ZrSi5C6 (P3m1); HSE06@PBE; theoretical band gap 1.78 eV
AlInO3 (R-3c, rhombohedral), -1% biaxial strain in the (0001) plane; PBE+D4; theoretical band gap 2.05 eV
MoSSe (P63mc); HSE06@PBE; theoretical band gap 1.13 eV [measured: MoSSe (Janus 1H monolayer, P3m1): optical gap = 1.75 eV (monolayer, 77 K, photoluminescence)]
TaNbO5 (Pm, monoclinic), +1% uniaxial strain along [001]; HSEsol; theoretical band gap 3.35 eV
ZrSe3 (zirconium triselenide), 2D form, -0.8% biaxial strain in its plane; DFT-LDA; theoretical band gap 0.00 eV
AlN (aluminum nitride) (P63/mmc, hexagonal); r²SCAN; theoretical band gap 2.23 eV [measured: AlN (P63mc): band gap = 6.1 eV]
Y2ScInN4 (C2/m, monoclinic), +2% biaxial strain in the (100) plane; r²SCAN+rVV10; theoretical band gap 1.27 eV
KMnS2 (C2/c, monoclinic), +1.6% uniaxial strain along [100]; GGA-PBE; theoretical band gap 0.21 eV
Mn6GaSn (P-6m2, hexagonal), no spin; GGA-PBEsol; theoretical band gap 0.00 eV
anti-CdCl2-type cesium oxide, +2.4% biaxial strain in the (0001) plane; HSE06@PBE; theoretical band gap 2.26 eV [measured: unstrained Cs2O (R-3m): band gap = 2.0 eV]
1T-titanium disulfide, +1% biaxial strain in the (0001) plane; HSE; theoretical band gap 0.68 eV [measured: unstrained TiS2 (CdI2 type, P-3m1): band gap = 0.3 eV (single crystal)]
Cs2MnF6 (cesium hexafluoromanganate(IV)) (Fm-3m, cubic); PBE0; theoretical band gap 6.16 eV
LuTlTe2 (I4/mcm); GGA-PBEsol; theoretical band gap 0.88 eV
Ti4AlN5 (R-3m, rhombohedral), on the lattice of Sc4AlN5; optB88-vdW; theoretical band gap 0.00 eV
Li2MgZrO4 (I-4m2, tetragonal), -0.8% uniaxial strain along [001]; optB86b-vdW; theoretical band gap 3.14 eV
YSc4GaN6 (Cm), on the lattice of YSc4InN6; DFT-LDA; theoretical band gap 0.31 eV